Calculated properties

Ir$_2$BeSi (space group Fm$\bar{3}$m, cubic) by r2SCAN meta-GGA -> average volume per atom 11.8 Å3/atom
CaLaAlGeN$_4$ (space group I$\bar{4}$, tetragonal) by HSE06 hybrid DFT -> average volume per atom 13.5 Å3/atom
La$_5$Se$_2$S$_5$ (space group C2/m, monoclinic) by r2SCAN meta-GGA -> average volume per atom 27.9 Å3/atom
ScReC$_2$ (space group P6$_3$/mmc, hexagonal) by r2SCAN meta-GGA -> average volume per atom 10.7 Å3/atom
K$_2$InCr$_2$HfS$_8$ (space group C2/m, monoclinic) by r2SCAN meta-GGA -> average volume per atom 24.6 Å3/atom
Ca$_2$Ti$_3$Ge$_4$ (space group P2$_1$/c, monoclinic) by DFT (PBEsol) -> average volume per atom 18.6 Å3/atom
CdGa$_2$Se$_4$ (space group R3, rhombohedral) by r2SCAN+rVV10 -> average volume per atom 27.1 Å3/atom; vs measured: CdGa2Se4 (I-4): volume = 25.28 Å³/atom (diffraction)
Tl$_2$TiO$_3$ (space group Pnma, orthorhombic) by r2SCAN+rVV10 -> average volume per atom 18.6 Å3/atom